Computed values

Q: What does DFT (r2SCAN) give for CsRbBa2Zr2Nb2O12 (space group P-4m2)?
A: The density is 6.14 g/cc, the energy relative to competing phases is 44 meV/atom and the atomization energy per atom is 6.32 eV/atom.

Task: estimate the DFT (r2SCAN) result for the (130) surface of PdAl3 (space group Cmcm).
Answer: specific surface energy 1.04 J m-2

Q: What does DFT (r2SCAN) give for MnCu3As2 (space group P4/nmm)?
A: The net magnetic moment μ is 0.00 μB per atom.

Q: What does an optimally tuned hybrid with spin-orbit coupling give for InAlAs2 (space group Pna21)?
A: The calculated Eg is 1.61 eV.

Task: estimate the hybrid DFT (HSE06) result for orthorhombic SiPN (space group Pnma).
Answer: calculated Eg 1.07 eV

As measured, GeTe (Fm-3m) has a volume of 26.81 Å³/atom (diffraction).
Q: What does r2SCAN+rVV10 give for cubic GeTe?
A: The average volume per atom is 26.3 Å³/atom.

Q: What does DFT (r2SCAN) give for Ni6Si2B (space group P-62m)?
A: The density is 7.73 g/cc, the energy relative to competing phases is -16 meV/atom, the atomization energy per atom is 5.29 eV/atom and the density of states at the Fermi energy is 0.41 per eV per atom.

Q: What does DFT (r2SCAN) give for the (310) surface of orthorhombic Sr₂VSbO₆ (space group Pna2₁)?
A: The specific surface energy is 0.46 J m-2.

Experimentally, InN (wurtzite, P63mc) has a band gap of 0.7 eV (298 K, approximate).
Q: What does hybrid DFT (HSE06) give for cubic InN (space group Pm3̄n)?
A: The calculated Eg is 0.97 eV.

Task: estimate the r2SCAN+rVV10 result for AlB3O6 (space group P63/mmc).
Answer: ΔHf -2.71 eV/atom

Q: What does DFT (r2SCAN) give for hexagonal Hf₉Ti₁₁Si₁₂ (space group P6̄2m)?
A: The average volume per atom is 16.6 Å³/atom.

Task: estimate the DFT (r2SCAN) result for rhombohedral Zn₂Mo₃O₈ (space group R3̄m).
Answer: ΔHf -1.97 eV/atom

Q: What does hybrid DFT (HSE06) give for rhombohedral Li₃ScO₃ (space group R3̄)?
A: The calculated direct gap Eg^dir is 6.75 eV.

Experimentally, LiNbO3 (R3c) has a formation enthalpy of -1338 kJ/mol.
Q: What does r2SCAN+rVV10 give for paraelectric LiNbO₃ (space group R3̄c)?
A: The ΔHf is -2.80 eV/atom.

Task: estimate the DFT (r2SCAN) result for Sc6Pd6CuAl16 (space group Fm-3m).
Answer: average volume per atom 16.4 Å³/atom

Task: estimate the DFT (r2SCAN) result for rhombohedral AuPaN₂ (space group R3̄m).
Answer: ΔHf -1.15 eV/atom